Computed values

PbFCl-type ZrOS, ε_[110] = +3%, uniaxial; MACE-MPA-0 (machine-learned potential); volume 14.1 Å³ per atom [observed: unstrained ZrOS (P213): volume 15.40 Å³/atom (diffraction)]
wurtzite GeC in P6₃mc, #186, initial structure: wurtzite; HSE03; theoretical E_gap 3.04 eV
theta-Al2O3 in C2/m, -2% uniaxial strain along [001]; GGA-PBEsol; reciprocal of the direction-averaged inverse hole effective mass 4.301 mₑ; strain energy per atom 3.561 meV per atom; stress along the uniaxial loading direction (positive for tension) -5.847 GPa
ScGe₂SbTe₅ in P3m1, #156; LDA (VWN); theoretical direct band gap 0.437 eV
SiO₂ in P6₃22, #182, under biaxial strain of +1.5% in the (112̄0) plane; CHGNet 0.3.0 (machine-learned potential); strain energy per atom 3.633 meV per atom; average in-plane stress (tensile positive) 2.410 GPa
Ba₂FeNbO₆ in P4/mmm, #123, Amm2 symmetry before relaxation; MACE-MPA-0 (machine-learned potential); ΔE relative to P4/mmm 0.00 meV per atom
Mg₄ZrSnO₈ in P2/m, #10; MACE-MPA-0+D3(BJ) (machine-learned potential); volume 11.5 Å³ per atom
TiSnS₄ in Imma, #74, ε_[010] = +1%, uniaxial; GGA-PBE; longest Ti bond length in the first coordination shell 2.491 Å; average strain perpendicular to the loading direction -0.258 %
CoPtAl₂ in P4/mmm, #123; GGA-PBE; magnetic moment 0.19 μ_B/atom
SrSnO2 in P21/m; r²SCAN; conduction-band effective mass 0.94 mₑ
ordered NbReSe₃.₅Te₀.₅ in Pm, #6, under biaxial strain of +3% in the (001) plane; revTPSS; DOS within ~0.4 eV of EF 0.582 states/eV per atom
KLiMn3O6 in C2, at 12 GPa; GGA-PBEsol (remark: doubtful); conduction-band effective mass 3.25 mₑ
ordered Mg₀.₇₅Zn₀.₂₅S₀.₂₅Se₀.₇₅ in R3m, #160; PBEsol0; theoretical direct band gap 3.733 eV
MnFeCo₂ in Imm2, #44, under biaxial strain of -2.4% in the (001) plane; GGA-PBEsol; longest Fe bond length in the first coordination shell 2.823 Å; strain perpendicular to the (001) plane 1.148 %
CdCuO₂ in P4/mmm, #123; MACE-MPA-0 (machine-learned potential); elastic constant C44 14.33 GPa; VRH Poisson's ratio 0.375
Fe3RhN in Pm-3m; MACE-MPA-0 (machine-learned potential); G_VRH 75.08 GPa; Hill Young's modulus EH 192.9 GPa; elastic constant C11 236.0 GPa; elastic constant C12 106.4 GPa; elastic constant C44 82.83 GPa; VRH Poisson's ratio 0.285
GeZrTi₂O₈ in Imm2, #44; GGA-PBEsol; reciprocal of the direction-averaged inverse hole effective mass 2.059 mₑ
Ta₂GeTe in Imm2, #44, under biaxial strain of -1.5% in the (010) plane; GGA-PBEsol; volume 18.7 Å³ per atom
Co4HfTaSi4 in Cmmm; PET-OMat-S (machine-learned potential) (remark: without LO-TO splitting); highest phonon wavenumber at q = 0 (without LO–TO splitting) 522 cm-1
Hf2SiGeTe8 in Pmmm; GGA-PBEsol; formation energy -0.20 eV per atom
BaCdFe₄O₈ in Imm2, #44; r²SCAN; largest local spin magnetic moment μ_spin 3.840 μB
ordered Ta₀.₂₅Nb₀.₇₅S₂ in R3m, #160; DFT-LDA (remark: without LO-TO splitting); highest phonon wavenumber at q = 0 (without LO–TO splitting) 393 cm-1
delafossite PtCoO₂; LAK; volume 10.8 Å³ per atom
Mg2YNbO6 in Cc; GGA-PBEsol (remark: doubtful: it includes the strain energy of another functional's geometry); formation energy -2.90 eV per atom